DFT results

revPBE+D3 predicts that Na2ZnGe2Se6 in I4/mcm, #140 has a cell volume per atom of 24.2 Å^3/atom. Experimentally, Na2ZnGe2Se6 (I4/mcm) has a volume of 25.62 Å³/atom (293 K, diffraction).
DFT (PBEsol) predicts that γ-caesium lead triiodide has a cell volume per atom of 46.4 Å^3/atom. Experiment gives it a volume of 47.46 Å³/atom (295 K, diffraction).
r2SCANh gives Co3Sn2S2 in R-3m, #166 a cell volume per atom of 16.1 Å^3/atom. Measurements on Co3Sn2S2 (R-3m) find a volume of 15.54 Å³/atom (diffraction).
vdW-DF-cx predicts that thiospinel zinc thiochromite has a cell volume per atom of 17.3 Å^3/atom. In the lab, ZnCr2S4 (Fd-3m) shows a volume of 17.78 Å³/atom (diffraction).
DFT-LDA predicts that TaCl5 (tantalum(V) chloride) in C2/m, #12 has a cell volume per atom of 24.0 Å^3/atom. Experiment gives it a volume of 26.38 Å³/atom (193 K, diffraction).
revPBE+D3 gives LaAu in Pnma, #62 a cell volume per atom of 26.4 Å^3/atom.
revPBE+D3 predicts that alpha-tungsten monoboride has a cell volume per atom of 10.1 Å^3/atom. Experimentally, it has a volume of 10.27 Å³/atom (diffraction).
SCAN gives A15 Cr3Ga a cell volume per atom of 14.0 Å^3/atom. In experiments on Cr3Ga (Pm-3n), the volume is 12.58 Å³/atom (diffraction).
HSE06 hybrid DFT gives Cs5P5Se12 in P-4 a cell volume per atom of 35.8 Å^3/atom. Measurements on it find a volume of 33.46 Å³/atom (292 K, diffraction).
DFT-LDA predicts that cubic silicon hexaboride has a cell volume per atom of 9.7 Å^3/atom. When it is measured, the volume is 10.06 Å³/atom (diffraction).
MS2 gives Th2S3 in Pnma a cell volume per atom of 22.9 Å^3/atom. When Th2S3 (Pnma) is measured, the volume is 23.61 Å³/atom (diffraction).
rVV10 predicts that ZrI3 (zirconium(III) iodide) in Pmmn, #59 has a cell volume per atom of 38.0 Å^3/atom. In experiments on ZrI3 (P63/mcm), the volume is 37.78 Å³/atom (diffraction).
r2SCAN-L gives Hg3AsS4Br in P63mc, #186 a cell volume per atom of 26.2 Å^3/atom.
LAK predicts that modified-fluorite ruthenia has a cell volume per atom of 10.0 Å^3/atom. Experiment gives RuO2 (P42/mnm) a volume of 10.46 Å³/atom (diffraction).
AM05 predicts that RbBa2P5O15 in Pc, #7 has a cell volume per atom of 15.5 Å^3/atom. In the lab, it shows a volume of 14.94 Å³/atom (173 K, diffraction).
RPBE predicts that HoRh in Pm-3m has a cell volume per atom of 20.4 Å^3/atom. Measurements on it find a volume of 19.26 Å³/atom (diffraction).